Task: estimate the HSE06 result for Fe$_2$PtPdNi$_2$ (P4/mmm) (remark: doubtful: it relaxed to a cell whose proportions differ from the given one's by over 8%).
Answer: magnetic moment per atom 1.56 μ_B/atom

Task: estimate the LDA result for CoNiCu (P3m1) (external pressure of 8 GPa).
Answer: magnetic moment per atom 0.64 μ_B/atom

Q: What does PBEsol give for Zn$_2$SnGeAs$_4$ (Aem2)?
A: The E$_f$ is -0.11 eV per atom.

Q: What does HSE06 give for InPd$_6$Te (P4/mmm) (under uniaxial strain of +2% in the [110] direction)?
A: The mean atomic volume is 16.3 A^3/atom.

Task: estimate the HSE06+D3 result for C$_5$H$_{10}$N$_{10}$O$_2$ (P$\bar{1}$) (external pressure of 1 GPa).
Answer: computed lowest direct bandgap 4.645 eV and reciprocal of the direction-averaged inverse hole effective mass 4.598 m0

Q: What does HSE06 give for W$_2$Ru (P$\bar{3}$m1) (constrained to the V$_2$Ru lattice)?
A: The computed VBM–CBM gap is 0.00 eV.

Task: estimate the PBEsol result for MgTiIrGa (F$\bar{4}$3m).
Answer: reciprocal of the direction-averaged inverse hole effective mass 0.708 m0

Q: What does rVV10 give for NiCuAl (Imma) (at 3 GPa)?
A: The computed VBM–CBM gap is 0.00 eV.

Task: estimate the r2SCAN result for Sr2Sb2O2Se3 (C2/m).
Answer: mean atomic volume 24.0 A^3/atom
Measurements on Sr2Sb2O2Se3 (P21/c) find a volume of 24.05 Å³/atom (295 K, diffraction).

Task: estimate the HSE06 result for BaSrZn$_6$In (P3m1).
Answer: electronic density of states near the Fermi level (within about 0.4 eV) 0.394 states/eV per atom

Q: What does LDA give for C$_6$H$_4$ClNO$_2$ (P$\bar{1}$) (external pressure of 3 GPa)?
A: The computed lowest direct bandgap is 3.146 eV.

Task: estimate the LDA result for germanium (P4$_3$2$_1$2) ((100)-plane biaxial strain: +3%, cell clamped out of plane).
Answer: optical transition energy (median) 1.860 eV, E(ε) − E(0) 16.15 meV atom⁻¹ and average of the two in-plane principal stresses (tension taken as positive) 4.021 GPa

Q: What does r2SCAN give for Mg$_2$Cu (P$\bar{3}$m1)?
A: The mean atomic volume is 18.3 A^3/atom.
In experiments on Mg2Cu (Fddd), the volume is 18.22 Å³/atom (diffraction).

Task: estimate the r2SCAN+D3(BJ) result for C$_6$H$_{22}$Br$_4$N$_2$Sn (P$\bar{1}$) (external pressure of 2 GPa) (remark: doubtful).
Answer: reciprocal of the direction-averaged inverse hole effective mass 2.323 m0

Q: What does r2SCAN give for Sn$_5$SiGe$_6$ (P3m1)?
A: The length of lattice vector a is 4.267 Å, the unit-cell edge length c is 20.93 Å, the calculated density is 5.320 g/cm3, the average nearest-neighbor distance ⟨d$_{NN}$⟩ is 2.557 Å, the shortest Si nearest-neighbour distance is 2.559 Å and the longest Si bond length in the first coordination shell is 2.608 Å.

Task: estimate the r2SCAN result for Mg$_3$LiHg$_2$ (P4/mmm).
Answer: calculated density 6.639 g/cm3, average nearest-neighbor distance ⟨d$_{NN}$⟩ 2.942 Å, length of lattice vector a 3.526 Å, unit-cell edge length c 9.675 Å and Hg-site bond length averaged over the 14 nearest neighbours 3.169 Å

Task: estimate the LDA result for C10H6Br6N2O2 (P-1).
Answer: computed VBM–CBM gap 2.07 eV

Task: estimate the MACE-MPA-0 (machine-learned potential) result for iridium(IV) fluoride (Fdd2) (under biaxial strain of +1% in the (100) plane) (remark: doubtful: it relaxed to a cell whose proportions differ from the given one's by over 8%).
Answer: E(ε) − E(0) 0.316 meV atom⁻¹ and average of the two in-plane principal stresses (tension taken as positive) 0.370 GPa

Q: What does r2SCAN give for Sc3Cu2Ag3 (P-62m)?
A: The electronic density of states near the Fermi level (within about 0.2 eV) is 0.575 states/eV per atom, the shear modulus (VRH average) is 37.25 GPa, the Young's modulus E in the Hill approximation is 98.41 GPa, the elastic stiffness constant C$_{11}$ is 155.3 GPa, the elastic stiffness constant C$_{12}$ is 69.58 GPa and the elastic stiffness constant C$_{13}$ is 68.25 GPa.

Q: What does optB88-vdW give for TaCoS$_5$ (Cmcm)?
A: The electronic density of states near the Fermi level (within about 0.4 eV) is 0.718 states/eV per atom.

Q: What does HSE06+D3 give for CS$_{14}$ (R$\bar{3}$m) (external pressure of 1 GPa)?
A: The relative volume change is -10.89 %.

Task: estimate the MACE-MPA-0 (machine-learned potential) result for K$_3$CeAs$_2$S$_8$ (P2$_1$/c).
Answer: shear modulus (VRH average) 5.48 GPa, Young's modulus E in the Hill approximation 14.24 GPa, Poisson's ratio (Hill) 0.300, longitudinal sound velocity v$_l$ (polycrystalline) 2.686 km s⁻¹, polycrystalline transverse sound velocity 1.435 km s⁻¹ and Debye temperature (elastic) 154.3 K

Q: What does HSE06 give for PuTl3 (Pm-3m) (+3% biaxial strain in the (111) plane)?
A: The mean atomic volume is 28.4 A^3/atom.

Task: estimate the MS0 result for Hf2Pt3Ni3 (Pmmm).
Answer: electronic density of states near the Fermi level (within about 0.2 eV) 0.177 states/eV per atom

Q: What does r2SCAN+D3(BJ) give for As4SeO7 (P-1) (remark: doubtful)?
A: The electron effective mass m* is 1.42 m0.

Task: estimate the PBEsol result for pyrite-type palladium diselenide.
Answer: shear modulus (VRH average) 24.07 GPa, Young's modulus E in the Hill approximation 66.70 GPa, elastic stiffness constant C$_{11}$ 123.2 GPa, elastic stiffness constant C$_{12}$ 83.84 GPa, elastic stiffness constant C$_{44}$ 27.52 GPa and Poisson's ratio (Hill) 0.385

Task: estimate the PBEsol result for Ti$_4$CoNi$_3$ (Cm) (remark: doubtful: the cells may differ in a second way, such as a distortion that only some of them made, so their differences needn't come from the stated change).
Answer: length of lattice vector a 5.692 Å, unit-cell parameter b 8.028 Å, unit-cell edge length c 4.970 Å and cell angle beta (conventional cell) 112.5 °

Task: estimate the r2SCAN result for Ti$_2$Nb$_3$Co$_5$ (P4/mmm).
Answer: E$_f$ -0.11 eV per atom

Task: estimate the WC result for B20 MnSi (P213).
Answer: electronic density of states near the Fermi level (within about 0.2 eV) 0.659 states/eV per atom, spin polarisation near the Fermi level -49.92 % and largest local spin magnetic moment μ$_{spin}$ 1.038 μ_B
When MnSi (P213) is measured, the ordered moment is 0.4 μB (B20, for Mn, approximate, helical ordered state).

Q: What does PET-MAD-S 1.6 (machine-learned potential) give for Cs$_3$PoF (Pm$\bar{3}$m)?
A: The shear modulus (VRH average) is 12.07 GPa, the Young's modulus E in the Hill approximation is 29.01 GPa, the elastic stiffness constant C$_{11}$ is 39.65 GPa, the elastic stiffness constant C$_{12}$ is 4.53 GPa, the elastic stiffness constant C$_{44}$ is 9.35 GPa and the Poisson's ratio (Hill) is 0.202.

Q: What does r2SCAN give for Lu6WO12 (R-3)?
A: The calculated density is 9.674 g/cm3, the average nearest-neighbor distance ⟨d$_{NN}$⟩ is 2.071 Å, the length of lattice vector a is 9.630 Å, the unit-cell edge length c is 9.141 Å and the Lu-site bond length averaged over the 6 nearest neighbours is 2.246 Å.
Experimentally, Lu6WO12 (R-3) has a = 9.618, c = 9.145 Å.

Task: estimate the PET-OMat-S (machine-learned potential) result for Co$_{10}$CuRu (Cm).
Answer: E$_f$ 0.09 eV per atom